- AsGa4P3 (Amm2): HSE06 calculated band gap 2.0 eV [experiment: GaP0.75As0.25 (alloy, F-43m): band gap 2.12 eV (300 K, indirect, single-crystal epitaxial film, optical measurement)]
- AlN3ScY (Pm): HSEsol calculated band gap 1.6 eV
- cubic BaO3Zr, +0.8% uniaxial strain along [111]: GW (G0W0@PBE) calculated band gap 4.6 eV [experiment: unstrained BaO3Zr (Pm-3m): band gap 4.97 eV (powder, 295 K, diffuse reflectance)]
- BaHf2O6Sr (P4/mmm): HSE06@PBE calculated band gap 5.4 eV
- AgHgS3Sb (Cc), on the lattice of AgHgAsS3: HSE06@PBE calculated band gap 1.7 eV
- Ba2BiO6Ta (Amm2), started as Cm: HSE06@PBE calculated band gap 1.4 eV [experiment: Ba2BiO6Ta (R-3): band gap 3.2 eV (film, 40 nm, optical absorption)]
- GeSi3Ti3W (Pm), +1.2% biaxial strain in the (001) plane: RPBE+SOC calculated band gap 0.0 eV
- CN4Si2 (Aea2): PBE+D3 calculated band gap 4.4 eV
- spinel MgSc2Se4 (Fd-3m): PBE calculated band gap 1.1 eV [experiment: optical gap 2.3 eV (a weak edge, below a stronger one near 2.8 eV, at 295 K, from a Tauc plot of absorption, on a powder)]
- OZn (P42/mnm): GW (G0W0@PBE) calculated band gap 1.9 eV [experiment: OZn (wurtzite, P63mc): band gap 3.37 eV]
- Au2Li (P-3m1), +3.6% biaxial strain in the (0001) plane: rSCAN calculated band gap 0.0 eV
- 1T-HfSe2 (P-3m1): B3PW91 calculated band gap 1.4 eV [experiment: band gap 1.1 eV]